First-principles data

With r²SCAN, we obtain for Sr2Ca3Ni2 (C2/m) (on the lattice of Sr2Ca3Pt2) a N(E) within ~0.2 eV of EF of 0.473 states/eV per atom, a GH of 12.71 GPa, a Young's modulus (Voigt–Reuss–Hill average) of 32.54 GPa, an isotropic Poisson ratio (VRH) of 0.280, a longitudinal sound speed in the polycrystalline material of 3.649 km/s and a shear sound speed (polycrystalline) of 2.018 km/s.
With HSE06, we obtain for PdAgZnAl (F-43m, no. 216) a ΔHf of -0.5 eV per atom.
Calculations on C2H6Mg (P2_1/c, no. 14) with LDA (remark: doubtful: it includes the strain energy of another functional's geometry) yield a ΔHf of -0.2 eV per atom.
With PET-OMat-S (machine-learned potential), we obtain for HfRuGe (Pnma) a volume of 17 Å³/atom.
Calculations on Pb2SnZn2Se5 (I4mm, no. 107) with r²SCAN yield a ρ of 6.852 g/cm^3, a mean nearest-neighbour distance of 2.639 Å, a length of lattice vector a of 4.207 Å, a lattice constant c of 28.99 Å and an average Zn-site bond length (6 nearest neighbors) of 2.852 Å.
With LDA, we obtain for Ta5WMn4 (P4/mmm, no. 123) (pressurized to 6 GPa) a N(E) within ~0.2 eV of EF of 0.521 states/eV per atom.
With rev-vdW-DF2, we obtain for orpiment (arsenic trisulfide) (uniaxial strain ε = -1.2% along [001]) a CBM effective mass of 1.67 m₀.
With HSE06+D3, we obtain for silicon tetrachloride (I-43m, no. 217) a calculated direct gap Eg,dir of 7.675 eV, a harmonic mean of the directional hole effective masses of 2.727 m₀ and a median of the energy distribution of optical transitions of 12.11 eV.
Calculations on CdH12TeO9 (R3, no. 146) (pressurized to 3 GPa) with HSE06 yield a length of lattice vector a of 9.097 Å, a lattice constant c of 8.639 Å, a ρ of 3.187 g/cm^3 and a mean nearest-neighbour distance of 1.161 Å.
Calculations on SnSiC2 (Pmm2, no. 25) with r2SCAN+rVV10 yield a N(E) within ~0.2 eV of EF of 0.303 states/eV per atom and an average electron speed at the Fermi level of 6.537 10⁵ m/s.
With r²SCAN, we obtain for Rb3NbO4 (I-42m, no. 121) a CBM effective mass of 0.58 m₀.
With PBEsol, we obtain for Y8Fe (P-62m) a N(E) within ~0.2 eV of EF of 1.375 states/eV per atom, a spin polarization around the Fermi energy of -2.44 % and a maximum site-projected spin moment of 1.184 μ_B.
With CHGNet 0.3.0 (machine-learned potential), we obtain for cubic cesium lead chloride (Pm-3m, no. 221) (+0.5% (001) biaxial strain) a volume of 38 Å³/atom. Measurements on unstrained CsPbCl3 (Pm-3m) find a volume of 35.22 Å³/atom (diffraction).
With PBEsol, we obtain for PuIr3B2 (P6/mmm) (+2.4% biaxial strain in the (0001) plane) a lattice strain Δd/d0 of the (0001) planes of -1.638 %.
Calculations on VPdPt (Fmm2, no. 42) with LDA yield a N(E) within ~0.4 eV of EF of 0.786 states/eV per atom.
Calculations on iron carbodiimide (P-6m2, no. 187) with PBEsol yield a ΔHf of 0.1 eV per atom.